Simulation summary

- zinc-blende CdTe in F-43m, (110) surface, 11.7 Å film: DFT (PBE) electron affinity 4.03 eV; vs experimental value: CdTe (zinc blende, F-43m): electron affinity 4.28 eV (300 K)
- trigonal ordered Mg0.5Cd0.5S in P3m1, P_S defect (next to 1 Cd and 3 Mg), on 1 of 18 sublattice sites: r2SCAN meta-GGA total magnetic moment per cell 0.998 Bohr magnetons, maximum spin magnetic moment on a single atom 0.286 Bohr magnetons
- tetragonal lead tin oxide (PbSnO2) in P4/nmm, two-dimensional structure, 4 monolayers: revPBE+D3(BJ) ionization energy 4.61 eV
- Hf3ZrS8 in P-3m1, sheet, 2 layers: PBE+D3(BJ) electron affinity 5.26 eV
- rhombohedral Si2CGe in R3m: GFN1-xTB (tight binding) (remark: doubtful: it relaxed to a cell whose proportions differ from the given one's by over 8%) density of states N(E) averaged over approximately E_F ± 0.4 eV 0.126 states/eV per atom
- monoclinic TaW intermetallic in Pm: r2SCAN+rVV10 density of states N(E) averaged over approximately E_F ± 0.4 eV 0.676 states/eV per atom
- Ge2ScSbTe5 in Cm, (010) surface, 8.9 Å film: DFT (PBEsol) average nearest-neighbor distance 2.780 Å, separation of the film's two opposite outermost atomic planes 6.600 Å, shortest interatomic distance 2.678 Å
- orthorhombic Sc2Pt intermetallic in Pnma, (001) face, slab thickness = 16.5 Å: DFT (PBE) average nearest-neighbor distance 2.670 Å, separation of the film's two opposite outermost atomic planes 15.11 Å, shortest interatomic distance 2.584 Å
- monoclinic ordered Ge0.5Si0.5O2(001) slab in C2, slab thickness = 19.0 Å: DFT (PBE) (remark: doubtful: it includes the strain energy of another functional's geometry) surface energy 1.22 J/m^2
- Si3C in R3m: RPBE density of states N(E) averaged over approximately E_F ± 0.2 eV 0.183 states/eV per atom, mean Fermi speed 6.416 10⁵ m/s
- rock-salt PbSe(110) slab in Fm-3m, slab thickness = 8.8 Å: DFT (PBE) average nearest-neighbor distance 2.876 Å, separation of the film's two opposite outermost atomic planes 6.490 Å, shortest interatomic distance 2.870 Å
- orthorhombic FeNi2Zn intermetallic in Pmmm, (110) face, slab thickness = 8.1 Å: DFT (PBEsol) density of states N(E) averaged over approximately E_F ± 0.2 eV 0.729 states/eV per atom, spin polarization around the Fermi energy -50.50 %, maximum spin magnetic moment on a single atom 2.833 Bohr magnetons
- orthorhombic manganese cobalt silicide (MnCoSi) in Pnma: MACE-MPA-0 (machine-learned potential) volume 12.0 A^3/atom; vs experimental value: volume 12.27 Å³/atom (diffraction)
- rhombohedral Ti2CN in R-3m: r2SCAN+D3(BJ)-ATM volume 9.7 A^3/atom
- α-Na2MoO4, Va_Mo[0] defect, 28-atom cell, chemical potentials of the pure elements: TPSS (remark: doubtful: it includes the strain energy of another functional's geometry) energy of formation 16.06 eV
- Zr2CSn MAX phase(11-20) slab in P6_3/mmc, slab thickness = 6.7 Å: DFT (PBEsol) average nearest-neighbor distance 2.381 Å, separation of the film's two opposite outermost atomic planes 4.955 Å, shortest interatomic distance 2.142 Å